At the PBE level, CdCoC2S6 (R-3) shows a volume per atom of 17 Å3/atom.
At the SevenNet-0 (machine-learned potential) level, L12 MnNi3 (#221) shows a volume per atom of 11 Å3/atom. When it is measured, the volume is 11.60 Å³/atom (diffraction).
According to PBEsol, orthorhombic niobium phosphide (#62) (under biaxial strain of +3.6% in the (100) plane) has a volume per atom of 17 Å3/atom.
At the PET-OMat-S (machine-learned potential) level, ZnSnO3 (C2/m) (+3% uniaxial strain along [001]) shows a volume per atom of 13 Å3/atom.
At the PBEsol level, Co3S4 (Fd-3m) shows a volume per atom of 14 Å3/atom. In experiments on it, the volume is 14.91 Å³/atom (diffraction).
According to PBEsol, TaMoIr3Co3 (Amm2) (+0.75% biaxial strain in the (010) plane) has a volume per atom of 13 Å3/atom.
According to PET-OMAD-S (machine-learned potential), tetragonal MgPbBi2 (#123) (under biaxial strain of +2.4% in the (001) plane) has a volume per atom of 29 Å3/atom.
At the LDA level, zinc-blende silicon carbide shows a volume per atom of 10 Å3/atom. As measured, SiC (F-43m) has a volume of 10.35 Å³/atom (diffraction).